Calculations on In4GaSb4As in Imm2 with SCAN (remark: doubtful: it includes the strain energy of another functional's geometry) yield a ΔE_f of -0.18 eV atom⁻¹.
With SCAN, we obtain for a sheet of PtS2 in P-3m1 (3 layers) a VBM depth below vacuum of 5.62 eV.
As measured, Ge2SSe (alloy, Pnma) has an ionisation energy of 5.6 eV (XPS). With LAK, we obtain for a sheet of Ge2SSe in P21/m (N = 3 layers) a VBM depth below vacuum of 4.78 eV.
Calculations on the (010) facet of HfW2TiO8 in Cmmm (6.9 Å slab) with r2SCAN yield an E_vac − E_F of 5.21 eV.